First-principles data

Q: What does PBE+D3(BJ) give for δ-gallium selenide?
A: The calculated band gap is 0.83 eV.
In the lab, GaSe (P63mc) shows a band gap of 2.3 eV (film, 3 layers, 77 K, scanning tunnelling spectroscopy).

Q: What does DFT (LDA) give for ferroelectric lithium tantalate (remark: doubtful: the k-points may have missed a band edge, or a crossing of bands)?
A: The hole mass (harmonic mean over directions) is 1.783 m_e.

Q: What does DFT-PBEsol give for MoW2O9 [Cmmm] (-1.5% biaxial strain in the (010) plane) (remark: doubtful)?
A: The energy relative to the unstrained cell is 11.29 meV/atom.

Task: estimate the rev-vdW-DF2 result for Ga4B2N3P3 [P3m1] (at 1.5 GPa).
Answer: change in volume -1.840 %

Q: What does DFT-PBE give for SnSi4 [R-3m]?
A: The density is 3.303 g/cm³, the mean distance to the nearest neighbour is 2.411 Å, the lattice constant a is 4.027 Å, the lattice constant c is 49.61 Å and the mean distance from the Sn site to its 4 nearest neighbours is 2.556 Å.

Task: estimate the DFT-PBEsol result for SnPbGe2 [Pmm2].
Answer: volume 30.0 Å³ per atom

Q: What does DFT-PBEsol give for Mo2NbTiN4 [Cm] (at 1.5 GPa)?
A: The longest distance from N to its first shell of neighbours is 2.273 Å and the change in volume is -0.472 %.

Task: estimate the DFT-r2SCAN result for body-centered cubic gold.
Answer: volume 17.9 Å³ per atom
In experiments on Au (Fm-3m), the volume is 16.96 Å³/atom (diffraction).

Task: estimate the DFT-PBEsol result for ZnMgY4S8 [F-43m] (+1.5% uniaxial strain along [111]).
Answer: energy relative to the unstrained cell 1.302 meV/atom and uniaxial stress, positive in tension 1.228 GPa

Task: estimate the DFT (LDA) result for NiRu2Co [P3m1].
Answer: volume 11.8 Å³ per atom

Task: estimate the DFT-PBE result for CaGa2Si2O8 [P-3c1].
Answer: formation energy -2.53 eV per atom

Q: What does DFT-PBE give for Ga3InN4 [Pm-3m]?
A: The shear modulus (Hill average) is 115.9 GPa, the Young's modulus (Hill average) is 287.9 GPa, the elastic constant C11 is 278.4 GPa, the elastic constant C12 is 139.6 GPa, the elastic constant C44 is 163.5 GPa and the Poisson's ratio (Hill average) is 0.242.

Q: What does PW91 give for Zn3HgMgS5 [R3m]?
A: The calculated smallest direct gap is 1.005 eV.

Q: What does DFT-PBEsol give for α-LiH2N [I-4]?
A: The lattice constant a is 4.895 Å, the lattice constant c is 10.22 Å, the density is 1.246 g/cm³ and the mean distance to the nearest neighbour is 1.291 Å.
Experimentally, LiH2N (I-4) has a = 5.01, c = 10.22 Å (tetragonal) and a density of 1.178 g/cm³ (290.65 K).

Q: What does vdW-DF-C09 give for WAsI [Pm] (-3% biaxial strain in the (001) plane)?
A: The density of states within about 0.4 eV of the Fermi level is 0.497 states/eV per atom, the energy relative to the unstrained cell is 23.51 meV/atom and the mean in-plane stress, positive in tension is -5.975 GPa.

Task: estimate the DFT (LDA) result for a 2D slab of NbHfS4.
Answer: density of states within about 0.2 eV of the Fermi level 0.405 states/eV per atom

Task: estimate the EAM (force field) result for NiPdPtFe [Pmmm] (at 8 GPa).
Answer: volume 12.4 Å³ per atom

Task: estimate the rSCAN result for a 2D slab of Hf2TeSeS2 (+1% biaxial strain in its plane).
Answer: ionization potential 5.97 eV

Q: What does DFT-PBE give for Zr3HfSe8 [P-43m] (remark: doubtful: it includes the strain energy of another functional's geometry)?
A: The formation energy is -1.08 eV per atom.

Task: estimate the PET-OMAD-S (machine-learned potential) result for ZrN (zirconium nitride) [P6_3/mmc] (+1.5% biaxial strain in the (0001) plane).
Answer: volume 12.0 Å³ per atom
Experiment gives unstrained ZrN (Fm-3m) a volume of 11.99 Å³/atom (diffraction).

Task: estimate the DFT-PBE result for GeO2 (germanium dioxide) [C222_1].
Answer: volume 17.0 Å³ per atom
As measured, GeO2 (P42/mnm) has a volume of 9.20 Å³/atom (diffraction).

Task: estimate the DFT (LDA) result for PbSi5C6 [P3m1] (remark: doubtful: it includes the strain energy of another functional's geometry).
Answer: formation energy 0.18 eV per atom

Q: What does PET-MAD-S 1.6 (machine-learned potential) give for Ag (silver)?
A: The shear modulus (Hill average) is 30.07 GPa, the Young's modulus (Hill average) is 80.58 GPa, the elastic constant C11 is 107.1 GPa, the elastic constant C12 is 72.38 GPa, the elastic constant C44 is 43.41 GPa and the Poisson's ratio (Hill average) is 0.340.
Measurements on it find a shear modulus of 29 GPa (polycrystal, cast block, average over directions, torsion), a Young's modulus of 75.8 GPa (fcc), a C11 of 124 GPa (single crystal, 300 K), a C12 of 89.7 GPa (single crystal, 293 K, isothermal), a C44 of 46.1 GPa and a Poisson's ratio of 0.37 (polycrystal, 295 K).

Q: What does DFT-PBEsol give for hexagonal WSi2 [P6222] (+0.75% biaxial strain in the (10-10) plane)?
A: The energy relative to the unstrained cell is 2.422 meV/atom and the mean in-plane stress, positive in tension is 3.898 GPa.

Task: estimate the PET-OMat-S+D3(BJ) (machine-learned potential) result for Mg3SeTe2 [P3m1].
Answer: formation energy -0.93 eV per atom

Q: What does DFT-PBE give for LuN2 [Fm-3m]?
A: The density of states within about 0.2 eV of the Fermi level is 1.245 states/eV per atom and the mean Fermi velocity is 3.536 10⁵ m/s.

Q: What does DFT-PBE give for NiCo3Si8 [R-3m] (-1% biaxial strain in the (10-10) plane)?
A: The strain normal to the (10-10) plane is 0.922 %.

Q: What does DFT-PBEsol give for Zr2PbBaO6 [P4/mmm] (+1.6% uniaxial strain along [001]) (remark: doubtful)?
A: The hole mass (harmonic mean over directions) is 1.524 m_e.

Q: What does PET-MAD-S 1.6 (machine-learned potential) give for HfN (hafnium nitride) [P6_3/mmc] (remark: without LO-TO splitting)?
A: The highest zone-center phonon frequency is 631 cm⁻¹.

Task: estimate the DFT-PBE result for SnSi5C6 [Pm].
Answer: lattice constant a 5.514 Å, lattice constant b 3.176 Å, lattice constant c 7.797 Å, density 4.028 g/cm³, mean distance to the nearest neighbour 1.907 Å and β of the conventional cell 90.00 °

Task: estimate the DFT-PBE result for NiPd [R-3m] (started as R-3m).
Answer: volume 13.3 Å³ per atom

Q: What does PW91 give for PdCoSi2 [P2_1] (+1.2% uniaxial strain along [100])?
A: The calculated band gap is 0.00 eV.